When Ti3Mo3CN5 (P3m1) is calculated with MACE-MPA-0 (machine-learned potential), the softest optical mode frequency at q = 0 (negative if unstable) is -102.2 cm⁻¹.

When Nb₄CAs₃ (P3m1) is calculated with PET-MAD-S 1.6 (machine-learned potential), the softest optical mode frequency at q = 0 (negative if unstable) is 48.96 cm⁻¹.

When layered hexagonal aluminum nitride (P6₃/mmc) (+2.4% uniaxial strain along [0001]) is calculated with PBE (remark: doubtful), the softest optical mode frequency at q = 0 (negative if unstable) is -153.2 cm⁻¹.

When NaLiAu₂Ge₂ (Imm2) is calculated with PET-OMat-S (machine-learned potential), the softest optical mode frequency at q = 0 (negative if unstable) is 41.72 cm⁻¹.

When LiIrZn₂ (Fm3̄m) is calculated with PBE, the softest optical mode frequency at q = 0 (negative if unstable) is 157.5 cm⁻¹.

We ran GFN1-xTB (tight binding) on InGaAl₂P₄ (P3m1) (-1.5% biaxial strain in the (0001) plane) and found that its softest optical mode frequency at q = 0 (negative if unstable) is 46.81 cm⁻¹.

We ran MS2 on TlPbI3 (Pm-3m) and found that its softest optical mode frequency at q = 0 (negative if unstable) is -39.98 cm⁻¹.

When Lu₃AlO₆ (Pm) is calculated with SevenNet-l3i5 (machine-learned potential), the softest optical mode frequency at q = 0 (negative if unstable) is -215.6 cm⁻¹.

When NiAs-type SnCu is calculated with PBEsol, the softest optical mode frequency at q = 0 (negative if unstable) is 125.2 cm⁻¹.

We ran PBE on TaRu₂Al (P4/mmm) (+5.4% shear strain between [100] and [001]) and found that its softest optical mode frequency at q = 0 (negative if unstable) is 132.7 cm⁻¹.

We ran PET-MAD-S 1.6+D3(BJ) (machine-learned potential) on MoSTe (R3m) (-0.8% biaxial strain in the (0001) plane) and found that its softest optical mode frequency at q = 0 (negative if unstable) is 159.3 cm⁻¹.

When Pt₂NiAg₂Cu₇ (Pmmm) is calculated with SevenNet-0 (machine-learned potential), the softest optical mode frequency at q = 0 (negative if unstable) is 56.57 cm⁻¹.

We ran LDA on In₂GaAs₂Sb (Imm2) and found that its softest optical mode frequency at q = 0 (negative if unstable) is 52.36 cm⁻¹.

We ran PET-OMAD-S (machine-learned potential) on NaCl-type lanthanum arsenide (+0.5% uniaxial strain along [111]) and found that its softest optical mode frequency at q = 0 (negative if unstable) is 108.8 cm⁻¹.

When ordered Hf₀.₅Ti₀.₅O₂ (I4̄m2) (+1.5% biaxial strain in the (001) plane) is calculated with PET-MAD-S 1.6 (machine-learned potential), the softest optical mode frequency at q = 0 (negative if unstable) is -196.2 cm⁻¹.

When Ga₃PAs₂ (Imm2) is calculated with PBE, the softest optical mode frequency at q = 0 (negative if unstable) is 77.01 cm⁻¹.

We ran LDA on GeBiSb3Se7 (P3m1) and found that its softest optical mode frequency at q = 0 (negative if unstable) is 21.58 cm⁻¹.

When ordered In₀.₅Ga₀.₅Te (I4/mcm) (+3.6% biaxial strain in the (001) plane) is calculated with PBEsol, the softest optical mode frequency at q = 0 (negative if unstable) is -30.96 cm⁻¹.

We ran PBE on LuYAu2Bi4 (P4mm) and found that its softest optical mode frequency at q = 0 (negative if unstable) is 29.95 cm⁻¹.

We ran SevenNet-l3i5 (machine-learned potential) on TlO₄I (F4̄3m) and found that its softest optical mode frequency at q = 0 (negative if unstable) is -122.8 cm⁻¹.

We ran PBEsol on TiSiC₂ (P6₃mc) (-3% biaxial strain in the (0001) plane, other dimensions held) and found that its softest optical mode frequency at q = 0 (negative if unstable) is 81.43 cm⁻¹.

When ordered K₀.₅Li₀.₅S (P6₃/mmc) is calculated with SevenNet-0 (machine-learned potential), the softest optical mode frequency at q = 0 (negative if unstable) is -45.72 cm⁻¹.

We ran PBE on LiIO3 (P63) (-2% biaxial strain in the (0001) plane) and found that its softest optical mode frequency at q = 0 (negative if unstable) is 96.92 cm⁻¹, its orientationally averaged electronic relative permittivity εr,∞ is 3.809, its isotropically averaged refractive index n(λ → ∞) is 1.952 and its linear birefringence (e-ray index minus o-ray index) is -0.127. When unstrained LiIO3 (P63) is measured, the electronic permittivity is 3.06 (along c, measured optical dielectric tensor) and the refractive index is 1.86 (single crystal). When unstrained LiIO3 (α, P63) is measured, the size of the birefringence is 0.15 (single crystal, approximate, no - ne).

We ran MACE-MPA-0+D3(BJ) (machine-learned potential) on HgTiO₂Cl₂ (Pmm2) and found that its softest optical mode frequency at q = 0 (negative if unstable) is -181.5 cm⁻¹.

When HfSiO₄ (hafnium orthosilicate) (Cmmm) (-1% biaxial strain in the (001) plane) is calculated with PET-OMAD-S (machine-learned potential), the softest optical mode frequency at q = 0 (negative if unstable) is 127.9 cm⁻¹.

We ran MACE-MPA-0 (machine-learned potential) on Ca₂FeNbO₆ (P4/mmm) and found that its softest optical mode frequency at q = 0 (negative if unstable) is -94.60 cm⁻¹.

When GeSi₅ (P2/m) (at 3 GPa) is calculated with PBEsol, the softest optical mode frequency at q = 0 (negative if unstable) is 73.75 cm⁻¹.

We ran PBEsol on In2AlN3 (Imm2) and found that its softest optical mode frequency at q = 0 (negative if unstable) is 107.7 cm⁻¹.

When ordered In₀.₅Al₀.₅Sb (P3m1) (+1% uniaxial strain along [11-20]) is calculated with r²SCAN, the softest optical mode frequency at q = 0 (negative if unstable) is 39.79 cm⁻¹.

We ran PBEsol on Sc₂InN₃ (Immm) (+2.4% biaxial strain in the (001) plane, other dimensions held) and found that its softest optical mode frequency at q = 0 (negative if unstable) is 123.9 cm⁻¹, its orientationally averaged electronic relative permittivity εr,∞ is 9.801 and its isotropically averaged refractive index n(λ → ∞) is 3.131.

We ran SevenNet-0 (machine-learned potential) on K₂AuGaI₆ (P4/mmm) and found that its softest optical mode frequency at q = 0 (negative if unstable) is -37.00 cm⁻¹.

We ran PBEsol on NaSb (P4/mmm) (+2% biaxial strain in the (001) plane) and found that its softest optical mode frequency at q = 0 (negative if unstable) is 108.2 cm⁻¹.